DFT results

DFT-HSE06 predicts that Li$_{3}$TaO$_{4}$ in C2/c, no. 15 has a computed smallest direct band-gap energy E$_{g}$,dir of 6.25 eV. Experiment gives Li3TaO4 (alloy, Fm-3m) a smallest direct gap of 4.95 eV (diffuse reflectance).
r²SCAN+rVV10 gives LuOI in Pmmn, no. 59 a bulk modulus of 34 GPa.
DFT-r2SCAN predicts that La$_{2}$Be$_{4}$O$_{7}$ in P312, no. 149 has a cell volume per atom of 12 Å³ per atom.
r²SCAN+rVV10 gives Ca$_{5}$Ru in I4/m, no. 87 an E$_{form}$ of 0.1 eV/atom.
DFT-r2SCAN gives Na$_{5}$VO$_{4}$(SO$_{4}$) in P2$_{1}$, no. 4 a cell volume per atom of 15 Å³ per atom.
DFT-r2SCAN gives Ag$_{2}$Hg$_{3}$S$_{4}$ in I222, no. 23 a cell volume per atom of 26 Å³ per atom.
r²SCAN+rVV10 gives Na$_{2}$B$_{3}$O in Cmcm, no. 63 a modulus of rigidity (G) of 29 GPa and an elastic modulus (E) of 76 GPa.
r²SCAN+U gives NaLiFeO$_{3}$ in C2/c, no. 15 a maximum magnetic moment on an individual atom of 3.23 Bohr magnetons, a spontaneous magnetization of 0.00 T and an E(lowest non-FM order) − E(FM) of -68 meV per magnetic atom.